optB86b-vdW predicts that KPt2S3 [R-3m] has a calculated least direct gap of 1.13 eV.

r²SCAN+U predicts that SrW2O6 [Pbcn, orthorhombic] (remark: the magnetic order is undecided) has a largest atomic moment of 0.38 μB, a magnetisation of 0.20 T and a lead of parallel spins over the best other order of 0.0 meV per magnetic atom.

HSE06 gives TeO2 [P41212, tetragonal] a calculated band gap of 4.66 eV. Experimentally, it has an optical gap of 3.69 eV (from a Tauc plot for an indirect gap, at room temperature, by diffuse reflectance, on a powder).

HSE06 predicts that IrPS [P213, cubic] has a calculated least direct gap of 3.17 eV.

r²SCAN predicts that La2BeGeO6 [C2] (temperature: 300) has a lattice thermal conductivity in its best direction at 300 K by the Boltzmann equation in r2SCAN of 15.92 W/(m K), a mean lattice thermal conductivity with one isotope of each element at 300 K by the Boltzmann equation in r2SCAN of 12.20 W/(m K), a share of the heat-carrying phonons' scattering that is by four-phonon collisions at 300 K by the Boltzmann equation in r2SCAN of 3.7 %, a free path beyond which half of the heat is carried at 300 K by the Boltzmann equation in r2SCAN of 23.8 nm, a lattice thermal conductivity along a at 300 K by the Boltzmann equation in r2SCAN of 5.00 W/(m K) and a lattice thermal conductivity along b at 300 K by the Boltzmann equation in r2SCAN of 15.39 W/(m K).

r²SCAN predicts that the (0001) surface of Pt3In2Se2 [R-3m] has a work function of 4.50 eV.

r²SCAN+rVV10 predicts that Li2CN2 [Pnnm, orthorhombic] has a formation energy of -0.75 eV per atom.

r²SCAN predicts that Li2TiO2 [P31m, trigonal] has a shear modulus of 86 GPa and a Young's modulus of 204 GPa.

r²SCAN gives LiSiAsTe [Pca21, orthorhombic] a calculated band gap of 1.65 eV.

r²SCAN+U gives Cu2Pd3O8 [C2/m] a density of 6.73 g/cm³ and an energy above competing phases of 90 meV/atom.

a learned potential, quasi-harmonic to first order, on a structure that the potential relaxed and DFT didn't predicts that Ti2OH [R-3m, rhombohedral] has a thermal expansion along c at 300 K by a learned potential of 4.1 10⁻⁶/K.

r²SCAN predicts that the (110) face of Ag2PdPtS4 [Cmmm, orthorhombic] has a surface energy of 0.47 J/m².